According to GFN1-xTB (tight binding), Ga₃PAs₂ [Imm2, No. 44] has a volume of 23.4 Å³/atom.

According to PBEsol, B₂AlP₂As [P3m1, No. 156] ([0001] axis strained uniaxially by +1.2%) has a volume of 15.1 Å³/atom.

According to r2SCAN, SiGeO₄ [I4₁md, No. 109] ([001] axis strained uniaxially by +2%) has a volume of 8.6 Å³/atom.

According to MACE-MPA-0 (machine-learned potential), HfNbWC₃ [P3m1, No. 156] has a volume of 11.3 Å³/atom.

At the rSCAN level, Bi2PbSnO6 [R-3] shows a volume of 16.3 Å³/atom.

According to PBEsol, GeVCSn [P3m1, No. 156] has a volume of 18.0 Å³/atom.

At the r2SCAN level, wurtzite indium phosphide shows a volume of 25.7 Å³/atom. When InP (F-43m) is measured, the volume is 25.41 Å³/atom (diffraction).

According to PBEsol, delta-WN [P-6m2] has a volume of 10.1 Å³/atom. Measurements on it find a volume of 10.23 Å³/atom (diffraction).

According to SevenNet-l3i5+D3(BJ) (machine-learned potential), calcium zirconate [P3m1, No. 156] (-2% biaxial strain parallel to (0001)) has a volume of 12.5 Å³/atom. Experiment gives unstrained CaZrO3 (Pm-3m) a volume of 12.99 Å³/atom (diffraction).

At the PBEsol level, GdPd [Cmcm, No. 63] ([010] axis strained uniaxially by -0.5%) shows a volume of 22.0 Å³/atom. Experimentally, unstrained GdPd (Cmcm) has a volume of 22.41 Å³/atom (diffraction).

According to PBE+D3(BJ), K2PbSiO4 [Pmmm] has a volume of 15.1 Å³/atom.

According to PBE, Mg₃CdZn₂S₆ [Pm, No. 6] has a volume of 22.6 Å³/atom.

At the SevenNet-l3i5 (machine-learned potential) level, ScIn₂AlO₆ [R3, No. 146] shows a volume of 11.7 Å³/atom.

According to MACE-MPA-0 (machine-learned potential), β-gallium oxide [C2/m, No. 12] (+0.75% biaxial strain parallel to (010)) has a volume of 11.0 Å³/atom. Experiment gives unstrained Ga2O3 (C2/m) a volume of 10.44 Å³/atom (273 K, diffraction).

According to SevenNet-l3i5 (machine-learned potential), Ta₃Ru₂ [P4/mmm, No. 123] (at p = 3 GPa) has a volume of 16.3 Å³/atom.

According to PBEsol, L12 PdAu₃ ([001] axis strained uniaxially by -1.5%) has a volume of 16.3 Å³/atom.

According to PET-OMat-S (machine-learned potential), YAg3Si2 [P6/mmm] has a volume of 19.0 Å³/atom.

At the PET-OMAD-S (machine-learned potential) level, CdZn₇Te₈ [R3m, No. 160] shows a volume of 28.7 Å³/atom.

At the PET-OMat-S (machine-learned potential) level, CdCu4O5 [Cm] shows a volume of 12.3 Å³/atom.

At the PBE level, copper diphosphide [P2₁/c, No. 14] (+1% biaxial strain parallel to (010)) shows a volume of 16.5 Å³/atom. In experiments on unstrained CuP2 (P21/c), the volume is 16.14 Å³/atom (diffraction).

According to PBEsol, cubic perovskite barium zirconate has a volume of 14.6 Å³/atom. Experiment gives it a volume of 14.73 Å³/atom (diffraction).

At the PET-OMAD-S (machine-learned potential) level, Sn₂Si₃CGe₄ [R3m, No. 160] (at p = 2 GPa) shows a volume of 21.0 Å³/atom.

At the PBE level, HgZnSSe [P3m1, No. 156] shows a volume of 25.2 Å³/atom.

At the LDA level, cobalt mononitride [F-43m, No. 216] ([111] axis strained uniaxially by -1.2%) shows a volume of 9.1 Å³/atom.